{"compound": "Zn2HgPI3", "space_group": "Pm", "method": "GGA-PBEsol", "mean electron effective mass [m_e]": 0.18}
{"compound": "Cu₂S₃Si", "space_group": "Cmc2₁", "system": "+1.5% biaxial strain in the (010) plane", "method": "r2SCAN+D3(BJ)", "mean electronic relative permittivity": 7.875, "long-wavelength refractive index (mean over directions)": 2.806}
{"compound": "Ba2PtH4", "space_group": "I4/mmm", "method": "BLYP+D3(BJ)-ATM", "remark": "without LO-TO splitting", "highest zone-center phonon frequency [cm-1]": 1982}
{"compound": "K₂Li₂Se₄Ti", "space_group": "C2/m", "method": "HSE12", "remark": "doubtful", "mean electron effective mass [m_e]": 0.59}
{"compound": "Ti2PtAl3", "space_group": "Cmmm", "method": "GGA-PBEsol", "elastic Debye temperature [K]": 451.0}
{"compound": "BiNa₃Se₄", "space_group": "I4̄2m", "method": "r²SCAN", "density [g/cm³]": 3.646, "mean distance to the nearest neighbour [Å]": 2.703, "lattice constant a [Å]": 6.733, "lattice constant c [Å]": 11.93, "mean distance from the Bi site to its 4 nearest neighbours [Å]": 2.591}
{"compound": "Cl₆NO₂Pd", "space_group": "Cmmm", "system": "at 1.5 GPa", "method": "r2SCAN+D3(BJ)", "lowest optical phonon at the zone centre (negative if imaginary) [cm⁻¹]": -68.69}
{"compound": "CrCuSe₄", "space_group": "P2/m", "method": "HSE06", "volume [Å³/atom]": 21.3}
{"compound": "Al₄CuPdY₂", "space_group": "Amm2", "method": "HSE06", "calculated band gap [eV]": 0.00}
{"compound": "CoCuNi", "space_group": "I4mm", "method": "HISS", "calculated band gap [eV]": 0.00}
{"compound": "Ge3HfO8", "space_group": "P2/m", "method": "r²SCAN", "volume [Å³/atom]": 10.1}
{"compound": "Al₂MoNb", "space_group": "P4/mmm", "method": "GGA-PBEsol", "remark": "without LO-TO splitting", "highest zone-center phonon frequency [cm-1]": 346}
{"compound": "L12 NiPt₃", "space_group": "Pm3̄m", "method": "r²SCAN", "remark": "doubtful: the run may have ended in a false, metastable or unconverged electronic or spin state", "density of states within about 0.2 eV of the Fermi level [states/eV per atom]": 1.327, "mean Fermi velocity [10⁵ m/s]": 3.227, "spin polarisation near the Fermi level [%]": -47.57, "largest spin moment on one atom [μB]": 1.032}
{"compound": "Cl₄Fr₂Pb", "space_group": "I4/mmm", "method": "BLYP+SOC", "formation energy [eV/atom]": -1.65}
{"compound": "AuPtRhSc", "space_group": "Pmmm", "method": "SCAN+rVV10", "formation energy [eV/atom]": -0.94}
{"compound": "BaCu₂P₂Sr", "space_group": "P3̄m1", "method": "PET-OMAD-S (machine-learned potential)", "volume [Å³/atom]": 21.3}
{"compound": "InGaAl2N4", "space_group": "Amm2", "method": "r²SCAN", "remark": "without LO-TO splitting", "highest zone-center phonon frequency [cm-1]": 740}
{"compound": "AlAs₄GaMgSn", "space_group": "I4̄", "system": "at 1 GPa", "method": "HSE06", "calculated smallest direct gap [eV]": 1.603}
{"compound": "Ba₂CuNi", "space_group": "Amm2", "method": "GGA-PBEsol", "formation energy [eV/atom]": 0.05}
{"compound": "alpha-O₄SnW", "system": "+1.5% biaxial strain in the (100) plane", "method": "r2SCAN+SOC", "calculated smallest direct gap [eV]": 1.553, "experiment": "unstrained O4SnW (β, cubic, P213): band gap 2.6 eV"}
{"compound": "Cl₃CsI₂Rb₄", "space_group": "Immm", "method": "r²SCAN", "calculated band gap [eV]": 4.52}
{"compound": "FrInTe₂", "space_group": "P6₃/mmc", "method": "GGA-PBEsol", "elastic constant C13 [GPa]": 18.80, "elastic constant C33 [GPa]": 54.24, "elastic constant C44 [GPa]": 13.35, "Poisson's ratio (Hill average)": 0.315, "longitudinal speed of sound in a polycrystal [km/s]": 2.606, "transverse speed of sound in a polycrystal [km/s]": 1.354}
{"compound": "Bi₃SbTi₄Zr₄", "space_group": "Amm2", "method": "r²SCAN", "density [g/cm³]": 8.220, "mean distance to the nearest neighbour [Å]": 2.868, "lattice constant a [Å]": 5.890, "lattice constant b [Å]": 5.890, "lattice constant c [Å]": 15.20, "mean distance from Bi to its 9 nearest neighbours [Å]": 3.008}
{"compound": "MgOS₅V₂", "space_group": "Cm", "method": "LDA", "volume [Å³/atom]": 18.2}
{"compound": "Bi₂OSr₄", "space_group": "I4mm", "method": "HSE06", "calculated smallest direct gap [eV]": 1.642}
{"compound": "Mo2GeSi3", "space_group": "P4/mmm", "method": "HSE06", "volume [Å³/atom]": 13.6}
{"compound": "O₈SiTiZr₂", "space_group": "Imm2", "system": "on the lattice of Zr2TiGeO8", "method": "TM", "calculated band gap [eV]": 2.45}
{"compound": "C₂HfNb₂", "space_group": "Immm", "method": "HISS+SOC", "volume [Å³/atom]": 13.6}
{"compound": "InO₄V", "space_group": "I4₁/a", "method": "HISS", "remark": "without LO-TO splitting", "highest zone-center phonon frequency [cm-1]": 898, "experiment": "InO4V (Cmcm): highest zone-centre phonon 918 cm⁻¹ (Raman)"}
{"compound": "Ba2ZnF6", "space_group": "P-3m1", "system": "+1.5% uniaxial strain along [0001]", "method": "r²SCAN", "mean transverse strain [%]": -0.479}
{"compound": "Cd₂HgMgSeTe₃", "space_group": "Cm", "method": "mBJ", "mean electron effective mass [m_e]": 0.15}
{"compound": "4H hexagonal Ag", "system": "+2% biaxial strain in the (0001) plane, other dimensions held", "method": "GGA-PBEsol", "remark": "doubtful", "energy relative to the unstrained cell [meV/atom]": 10.18}